At the r2SCAN meta-GGA level, TlTh (Pbcm, orthorhombic) shows a volume of 29.9 Å³/atom. In the lab, it shows a volume of 29.21 Å³/atom (diffraction).
At the r2SCAN+rVV10 level, Ba8Au3Zn (R-3m) shows a Ba–Au nearest-neighbor distance of 3.25 Å and a Ba–Zn nearest-neighbor distance of 3.33 Å.
According to r2SCAN meta-GGA, Sn2Ag2Ba (C2/m, monoclinic) has an absorptive part of the interband relative permittivity at 0.5 eV of 17, an absorptive part of the interband relative permittivity at 0.75 eV of 10, an absorptive part of the interband relative permittivity at 1 eV of 10, an absorptive part of the interband relative permittivity at 1.25 eV of 8.1, an absorptive part of the interband relative permittivity at 1.5 eV of 7.9 and an absorptive part of the interband relative permittivity at 2 eV of 13.
At the r2SCAN meta-GGA level, Ta3V2B6 (Cmmm) shows an absorptive part of the interband relative permittivity at 0.5 eV of 71, an absorptive part of the interband relative permittivity at 0.75 eV of 45, an absorptive part of the interband relative permittivity at 1 eV of 30, an absorptive part of the interband relative permittivity at 1.25 eV of 28, an absorptive part of the interband relative permittivity at 1.5 eV of 24 and an absorptive part of the interband relative permittivity at 2 eV of 20.